First-principles data

When rhombohedral Na$_{2}$TaBiO$_{6}$ in R3, No. 146 is calculated with r2SCAN meta-GGA, the unit-cell parameter a is 5.573 angstrom and the c is 13.81 angstrom.
When Se on the P site (site 1 of 2) in tetragonal Al$_{4}$P$_{2}$AsSb in I$\bar{4}$, No. 82 (substituted fraction x = 1/8) is calculated with optB88-vdW, the calculated largest energy gap near the Fermi level is 1.190 eV and the calculated energy of the lowest unoccupied state relative to the highest occupied state is 0.000 eV.
We ran DD-RSH-CAM on Sn on the Sb site (site 2 of 4) in orthorhombic In$_{2}$Al$_{3}$PSb$_{4}$ in Imm2, No. 44 (substituted fraction x = 1/20) and found that its calculated largest energy gap near the Fermi level is 0.353 eV and its largest on-site spin moment is 0.089 Bohr magnetons.
We ran r2SCAN+SOC on the (110) surface of Nb2W2Mo in Fmm2 (7.8 Å film) and found that its density of electronic states g(E) within roughly 0.2 eV on either side of the Fermi level is 0.877 states/eV per atom.
We ran r2SCAN meta-GGA on Fe on the Mo site in cubic TiTaMoRh in F$\bar{4}$3m, No. 216 (substituted fraction x = 1/8) and found that its density of electronic states g(E) within roughly 0.4 eV on either side of the Fermi level is 0.549 states/eV per atom and its electron spin polarization in an energy window around E$_{F}$ is 7.52 %.
When the (10-10) surface of YScO2 in R-3m (10.2 Å film) is calculated with r2SCAN meta-GGA, the surface energy γ is 1.15 J/m2.
When a neutral Cs vacancy in CsTe2O6 in Fd-3m (36-atom cell) is calculated with GGA-PBEsol, the density of electronic states g(E) within roughly 0.4 eV on either side of the Fermi level is 0.084 states/eV per atom.
When Ti on the In site in L12 Pt$_{3}$In in Pm$\bar{3}$m, No. 221 (substituted fraction x = 1/8) is calculated with HSE06 hybrid DFT, the density of electronic states g(E) within roughly 0.4 eV on either side of the Fermi level is 0.522 states/eV per atom.
We ran PET-OMAD-S (machine-learned potential) on tetragonal Ca$_{4}$Al$_{2}$N in I4$_{1}$/amd, No. 141 and found that its bulk modulus K is 47 GPa.
When cubic MgRhCoSi in F$\bar{4}$3m, No. 216 is calculated with MACE-MPA-0 (machine-learned potential), the bulk modulus K is 176 GPa.
We ran HSE06+D3(BJ) on orthorhombic WCl$_{3}$Br in Immm, No. 71 (remark: doubtful) and found that its calculated largest energy gap near the Fermi level is 1.105 eV.
We ran GGA-PBEsol on monoclinic In$_{4}$AlP$_{2}$As$_{3}$ in Cm, No. 8 and found that its bulk modulus K is 63 GPa.
We ran GGA-PBEsol on Er on the Pb site in B1 lead monosulfide (substituted fraction x = 1/16) and found that its calculated energy of the lowest unoccupied state relative to the highest occupied state is 0.000 eV and its calculated largest energy gap near the Fermi level is 0.242 eV. In the lab, undoped PbS (Fm-3m) shows a band gap of 0.41 eV (bulk).
We ran r2SCAN meta-GGA on Ba3CaTeSe3 in Amm2 (remark: doubtful) and found that its electron effective mass is 0.42 m_0.
We ran MACE-MPA-0 (machine-learned potential) on neutral interstitial H in orthorhombic ditantalum pentoxide in Cmcm, No. 63 (O-rich environment, 42 atoms per supercell) and found that its E$_{form}$ is -1.24 eV.
We ran r2SCAN meta-GGA on tetragonal AgZnAsO$_{4}$(100) in I$\bar{4}$, No. 82 (slab thickness = 5.0 Å) and found that its IP is 6.67 eV.
When the (100) surface of CoVS3 in P21/m (17.5 Å film) is calculated with HSE06 hybrid DFT, the electron work function is 6.18 eV.
We ran GGA-PBEsol on CoPt2Ni3 in P3m1 and found that its average volume per atom is 12.3 A^3/atom.
When Cr on the Fe site (site 1 of 3) in tetragonal Fe$_{6}$Pt$_{3}$PdNi$_{2}$ in P4/mmm, No. 123 (4.17% Cr-doped) is calculated with GGA-PBEsol (remark: doubtful), the unit-cell parameter a is 2.636 angstrom, the c is 21.73 angstrom, the average distance from the dopant site to its 12 nearest neighbors is 2.587 angstrom and the change in average atomic volume is 0.079 %.
When a neutral Cu antisite on the In site in tetragonal NbCuIn$_{2}$ in P4/mmm, No. 123 (cell size N$_{atoms}$ = 32) is calculated with HSEsol, the density of electronic states g(E) within roughly 0.4 eV on either side of the Fermi level is 0.247 states/eV per atom.
When the neutral O vacancy (site 2 of 4) in orthorhombic Ba$_{2}$SrTi$_{3}$O$_{9}$ in Cmm2, No. 35 (cell size N$_{atoms}$ = 30) is calculated with DD-RSH-CAM (remark: doubtful: the moment doesn't fit the electron count, so bands are partly filled on this k-mesh), the calculated largest energy gap near the Fermi level is 2.879 eV, the calculated energy of the lowest unoccupied state relative to the highest occupied state is 0.000 eV, the total magnetic moment per cell is 1.25 Bohr magnetons and the largest on-site spin moment is 0.155 Bohr magnetons.
We ran GGA-PBEsol on rocksalt neptunium monoarsenide and found that its average volume per atom is 23.4 A^3/atom. Experimentally, it has a volume of 24.67 Å³/atom (diffraction).
We ran SG4 on Sb on the Ru site in L21 NbRu$_{2}$Al (25% Sb-doped) and found that its density of electronic states g(E) within roughly 0.4 eV on either side of the Fermi level is 0.512 states/eV per atom.
When tetragonal V$_{8}$Cr(100) in I4/mmm, No. 139 (slab thickness = 17.7 Å) is calculated with HSE06 hybrid DFT, the electron work function is 3.69 eV.
When C on the N site in monoclinic CsBiN in C2/m, No. 12 (substituted fraction x = 1/8) is calculated with GGA-PBEsol, the ΔE$_{sub}$ is -0.02 eV.
When Fe on the Zn site (site 3 of 3) in tetragonal MgZn$_{6}$O$_{7}$ in I$\bar{4}$m2, No. 119 (16.7% Fe-doped) is calculated with r2SCAN meta-GGA (remark: doubtful: the moment doesn't fit the electron count, so bands are partly filled on this k-mesh), the total magnetic moment per cell is 4.204 Bohr magnetons and the largest on-site spin moment is 3.478 Bohr magnetons.
We ran GGA-PBEsol on As on the Ge site (site 2 of 7) in rhombohedral SnGe$_{11}$ in R3, No. 146 (substituted fraction x = 1/44) and found that its density of electronic states g(E) within roughly 0.4 eV on either side of the Fermi level is 0.160 states/eV per atom.
When rhombohedral KNa$_{2}$Au$_{3}$AsP in R3m, No. 160 is calculated with r2SCANh, the average volume per atom is 23.6 A^3/atom.
We ran HSE06 hybrid DFT on trigonal CsSrBiBr$_{6}$(11$\bar{2}$0) in P312, No. 149 (slab thickness = 3.8 Å) and found that its calculated E$_{g}$^dir is 3.518 eV.
When Sn3S4Se2 in R3 is calculated with rVV10 (remark: without LO-TO splitting), the highest-frequency Γ mode without LO–TO splitting is 294 cm^-1.
When a neutral B antisite on the As site in orthorhombic B$_{8}$N$_{3}$P$_{4}$As in Pmm2, No. 25 (cell size N$_{atoms}$ = 64) is calculated with SOGGA, the calculated energy of the lowest unoccupied state relative to the highest occupied state is 0.090 eV.
When rhombohedral Ir$_{3}$Co(11$\bar{2}$0) in R$\bar{3}$m, No. 166 (slab thickness = 6.7 Å) is calculated with PBEsol+SOC, the surface energy γ is 3.14 J/m2.